Simulation summary

- Sc4InC2Sb in P-6m2: r2SCAN electric field gradient Vzz at In -31.5 ×10²¹ V/m², In quadrupolar asymmetry parameter ηQ 0.00, magnitude of the In quadrupole coupling constant 588 MHz, highest zero-field quadrupole resonance frequency of the In nuclei 98.0 MHz, electric field gradient Vzz at C 0.45 ×10²¹ V/m², C quadrupolar asymmetry parameter ηQ 0.00
- ScTaO4 in Pnc2: r2SCAN electric field gradient Vzz at Sc -2.78 ×10²¹ V/m², Sc quadrupolar asymmetry parameter ηQ 0.25, magnitude of the Sc quadrupole coupling constant 14.8 MHz, highest zero-field quadrupole resonance frequency of the Sc nuclei 3.14 MHz, electric field gradient Vzz at Ta -25.6 ×10²¹ V/m², Ta quadrupolar asymmetry parameter ηQ 0.73
- SrCoF6 in C2/m: r2SCAN+U electric field gradient Vzz at Sr -0.92 ×10²¹ V/m², Sr quadrupolar asymmetry parameter ηQ 0.93, magnitude of the Sr quadrupole coupling constant 6.76 MHz, highest zero-field quadrupole resonance frequency of the Sr nuclei 1.04 MHz, electric field gradient Vzz at Co 13.2 ×10²¹ V/m², Co quadrupolar asymmetry parameter ηQ 0.70
- hcp Mg: r2SCAN electric field gradient Vzz at Mg 0.05 ×10²¹ V/m², Mg quadrupolar asymmetry parameter ηQ 0.00, magnitude of the Mg quadrupole coupling constant 0.220 MHz, highest zero-field quadrupole resonance frequency of the Mg nuclei 0.066 MHz; vs measured: quadrupole coupling = 0.324 MHz (for Mg, for ²⁵Mg, at 4.2 K, by nuclear magnetic resonance, on a polycrystal)
- NH4CuPO4·H2O in Pmn21: r2SCAN+U+rVV10 electric field gradient Vzz at N 1.07 ×10²¹ V/m², N quadrupolar asymmetry parameter ηQ 0.99, magnitude of the N quadrupole coupling constant 0.531 MHz, highest zero-field quadrupole resonance frequency of the N nuclei 0.529 MHz, electric field gradient Vzz at Cu 27.6 ×10²¹ V/m², Cu quadrupolar asymmetry parameter ηQ 0.06
- RbBaFe2Br8 in P-1: r2SCAN+U+rVV10 electric field gradient Vzz at Rb -2.11 ×10²¹ V/m², Rb quadrupolar asymmetry parameter ηQ 0.69, magnitude of the Rb quadrupole coupling constant 6.82 MHz, highest zero-field quadrupole resonance frequency of the Rb nuclei 3.67 MHz, electric field gradient Vzz at Ba 5.70 ×10²¹ V/m², Ba quadrupolar asymmetry parameter ηQ 0.60
- Ca2RhP in Amm2: r2SCAN electric field gradient Vzz at Rh -20.0 ×10²¹ V/m², Rh quadrupolar asymmetry parameter ηQ 0.04, electric field gradient Vzz at P -1.80 ×10²¹ V/m², P quadrupolar asymmetry parameter ηQ 0.02
- Mn2Pt9Al in P4/mmm: r2SCAN electric field gradient Vzz at Mn -0.10 ×10²¹ V/m², Mn quadrupolar asymmetry parameter ηQ 0.00, magnitude of the Mn quadrupole coupling constant 0.772 MHz, highest zero-field quadrupole resonance frequency of the Mn nuclei 0.232 MHz, electric field gradient Vzz at Al -0.20 ×10²¹ V/m², Al quadrupolar asymmetry parameter ηQ 0.00
- Sc6GaP2Se3 in C2/m: r2SCAN electric field gradient Vzz at Ga 6.18 ×10²¹ V/m², Ga quadrupolar asymmetry parameter ηQ 0.35, magnitude of the Ga quadrupole coupling constant 25.6 MHz, highest zero-field quadrupole resonance frequency of the Ga nuclei 13.0 MHz, electric field gradient Vzz at P 0.20 ×10²¹ V/m², P quadrupolar asymmetry parameter ηQ 0.61
- MgVI6 in R-3m: r2SCAN+U+rVV10 electric field gradient Vzz at Mg -0.20 ×10²¹ V/m², Mg quadrupolar asymmetry parameter ηQ 0.00, magnitude of the Mg quadrupole coupling constant 0.961 MHz, highest zero-field quadrupole resonance frequency of the Mg nuclei 0.288 MHz, electric field gradient Vzz at V -7.58 ×10²¹ V/m², V quadrupolar asymmetry parameter ηQ 0.00
- La3Ag4Sn4 in Immm: r2SCAN electric field gradient Vzz at Ag -2.98 ×10²¹ V/m², Ag quadrupolar asymmetry parameter ηQ 0.46
- Na2SrVO(PO4)2 in Pnma: r2SCAN+U electric field gradient Vzz at Na -1.18 ×10²¹ V/m², Na quadrupolar asymmetry parameter ηQ 0.59, magnitude of the Na quadrupole coupling constant 2.97 MHz, highest zero-field quadrupole resonance frequency of the Na nuclei 1.57 MHz, electric field gradient Vzz at Sr -6.86 ×10²¹ V/m², Sr quadrupolar asymmetry parameter ηQ 0.46
- La5Pd2Ge5 in C2/m: r2SCAN electric field gradient Vzz at Pd 18.1 ×10²¹ V/m², Pd quadrupolar asymmetry parameter ηQ 0.12, magnitude of the Pd quadrupole coupling constant 289 MHz, highest zero-field quadrupole resonance frequency of the Pd nuclei 86.5 MHz
- Cs2Sn2SeS2 in C2/m: r2SCAN+rVV10 electric field gradient Vzz at Se 37.6 ×10²¹ V/m², Se quadrupolar asymmetry parameter ηQ 0.24, electric field gradient Vzz at S -7.37 ×10²¹ V/m², S quadrupolar asymmetry parameter ηQ 0.90, magnitude of the S quadrupole coupling constant 12.4 MHz, highest zero-field quadrupole resonance frequency of the S nuclei 6.96 MHz
- Cu4Au2Al in Cmmm: r2SCAN electric field gradient Vzz at Al -1.54 ×10²¹ V/m², Al quadrupolar asymmetry parameter ηQ 0.30, magnitude of the Al quadrupole coupling constant 5.45 MHz, highest zero-field quadrupole resonance frequency of the Al nuclei 1.61 MHz
- matlockite-type EuBrF: r2SCAN electric field gradient Vzz at Eu 5.15 ×10²¹ V/m², Eu quadrupolar asymmetry parameter ηQ 0.00, magnitude of the Eu quadrupole coupling constant 112 MHz, highest zero-field quadrupole resonance frequency of the Eu nuclei 33.7 MHz, electric field gradient Vzz at Br -2.81 ×10²¹ V/m², Br quadrupolar asymmetry parameter ηQ 0.00
- TlScS2 in P63/mmc: r2SCAN electric field gradient Vzz at S 1.20 ×10²¹ V/m², S quadrupolar asymmetry parameter ηQ 0.00, magnitude of the S quadrupole coupling constant 2.02 MHz, highest zero-field quadrupole resonance frequency of the S nuclei 1.01 MHz
- BaTi2P2O in P4/mmm: r2SCAN electric field gradient Vzz at Ba -2.56 ×10²¹ V/m², Ba quadrupolar asymmetry parameter ηQ 0.00, magnitude of the Ba quadrupole coupling constant 14.6 MHz, highest zero-field quadrupole resonance frequency of the Ba nuclei 7.29 MHz, electric field gradient Vzz at Ti 7.03 ×10²¹ V/m², Ti quadrupolar asymmetry parameter ηQ 0.08
- CsRbYb2P2 in P4mm: r2SCAN+rVV10 electric field gradient Vzz at Cs -3.08 ×10²¹ V/m², Cs quadrupolar asymmetry parameter ηQ 0.00, magnitude of the Cs quadrupole coupling constant 0.256 MHz, highest zero-field quadrupole resonance frequency of the Cs nuclei 0.055 MHz, electric field gradient Vzz at Rb -2.02 ×10²¹ V/m², Rb quadrupolar asymmetry parameter ηQ 0.00
- C18H16Cl2N4O2S2 in P-1: r2SCAN+rVV10 electric field gradient Vzz at O -15.4 ×10²¹ V/m², O quadrupolar asymmetry parameter ηQ 0.13, magnitude of the O quadrupole coupling constant 9.51 MHz, highest zero-field quadrupole resonance frequency of the O nuclei 2.85 MHz, electric field gradient Vzz at S 20.5 ×10²¹ V/m², S quadrupolar asymmetry parameter ηQ 0.75
- Pd3InSb2 in P21/m: r2SCAN electric field gradient Vzz at In 5.02 ×10²¹ V/m², In quadrupolar asymmetry parameter ηQ 0.97, magnitude of the In quadrupole coupling constant 93.7 MHz, highest zero-field quadrupole resonance frequency of the In nuclei 14.4 MHz
- Nb2FeIn in P4/mmm: r2SCAN electric field gradient Vzz at Nb 1.52 ×10²¹ V/m², Nb quadrupolar asymmetry parameter ηQ 0.48, magnitude of the Nb quadrupole coupling constant 11.7 MHz, highest zero-field quadrupole resonance frequency of the Nb nuclei 1.92 MHz, electric field gradient Vzz at Fe 1.17 ×10²¹ V/m², Fe quadrupolar asymmetry parameter ηQ 0.57
- BaAgCmSe3 in Cmcm: r2SCAN+rVV10 electric field gradient Vzz at Ag 2.34 ×10²¹ V/m², Ag quadrupolar asymmetry parameter ηQ 0.99, electric field gradient Vzz at Ba -1.53 ×10²¹ V/m², Ba quadrupolar asymmetry parameter ηQ 0.20, magnitude of the Ba quadrupole coupling constant 8.73 MHz, highest zero-field quadrupole resonance frequency of the Ba nuclei 4.39 MHz
- CaNiGa2 in Cmcm: r2SCAN electric field gradient Vzz at Ca 2.38 ×10²¹ V/m², Ca quadrupolar asymmetry parameter ηQ 0.99, magnitude of the Ca quadrupole coupling constant 2.35 MHz, highest zero-field quadrupole resonance frequency of the Ca nuclei 0.450 MHz, electric field gradient Vzz at Ni -2.19 ×10²¹ V/m², Ni quadrupolar asymmetry parameter ηQ 0.70
- CsSi(P2O7)F in P21: r2SCAN electric field gradient Vzz at Cs -2.26 ×10²¹ V/m², Cs quadrupolar asymmetry parameter ηQ 0.79, magnitude of the Cs quadrupole coupling constant 0.188 MHz, highest zero-field quadrupole resonance frequency of the Cs nuclei 0.038 MHz, electric field gradient Vzz at Si -1.12 ×10²¹ V/m², Si quadrupolar asymmetry parameter ηQ 0.26
- MgIn4Ga4 in I4/mmm: r2SCAN electric field gradient Vzz at Mg -0.07 ×10²¹ V/m², Mg quadrupolar asymmetry parameter ηQ 0.00, magnitude of the Mg quadrupole coupling constant 0.316 MHz, highest zero-field quadrupole resonance frequency of the Mg nuclei 0.095 MHz, electric field gradient Vzz at In 2.65 ×10²¹ V/m², In quadrupolar asymmetry parameter ηQ 0.79
- YAgTeSe in P21: r2SCAN+rVV10 electric field gradient Vzz at Ag 5.12 ×10²¹ V/m², Ag quadrupolar asymmetry parameter ηQ 0.21, electric field gradient Vzz at Y 1.43 ×10²¹ V/m², Y quadrupolar asymmetry parameter ηQ 0.41, electric field gradient Vzz at Te 11.7 ×10²¹ V/m², Te quadrupolar asymmetry parameter ηQ 0.79
- Mg2Hf4CN in P-3m1: r2SCAN electric field gradient Vzz at Mg -2.48 ×10²¹ V/m², Mg quadrupolar asymmetry parameter ηQ 0.00, magnitude of the Mg quadrupole coupling constant 11.9 MHz, highest zero-field quadrupole resonance frequency of the Mg nuclei 3.57 MHz, electric field gradient Vzz at C 0.30 ×10²¹ V/m², C quadrupolar asymmetry parameter ηQ 0.00
- C12H14Cl4CuF2N2 in P21/c: r2SCAN+rVV10 electric field gradient Vzz at N 2.46 ×10²¹ V/m², N quadrupolar asymmetry parameter ηQ 0.14, magnitude of the N quadrupole coupling constant 1.21 MHz, highest zero-field quadrupole resonance frequency of the N nuclei 0.954 MHz, electric field gradient Vzz at Cu -10.6 ×10²¹ V/m², Cu quadrupolar asymmetry parameter ηQ 0.06
- Li2Ag2MgF6 in C2/m: r2SCAN electric field gradient Vzz at Li 0.024 ×10²¹ V/m², Li quadrupolar asymmetry parameter ηQ 0.56, magnitude of the Li quadrupole coupling constant 0.023 MHz, highest zero-field quadrupole resonance frequency of the Li nuclei 0.012 MHz, electric field gradient Vzz at Ag -6.59 ×10²¹ V/m², Ag quadrupolar asymmetry parameter ηQ 0.65
- Sr2Pd3AuGe4 in P-4m2: r2SCAN electric field gradient Vzz at Sr 1.02 ×10²¹ V/m², Sr quadrupolar asymmetry parameter ηQ 0.19, magnitude of the Sr quadrupole coupling constant 7.55 MHz, highest zero-field quadrupole resonance frequency of the Sr nuclei 1.25 MHz
- Fr2NaInCl6 in Fm-3m: r2SCAN+rVV10 electric field gradient Vzz at Fr 0.00 ×10²¹ V/m², electric field gradient Vzz at Na 0.00 ×10²¹ V/m², electric field gradient Vzz at In 0.00 ×10²¹ V/m², electric field gradient Vzz at Cl 11.8 ×10²¹ V/m², Cl quadrupolar asymmetry parameter ηQ 0.00, magnitude of the Cl quadrupole coupling constant 23.3 MHz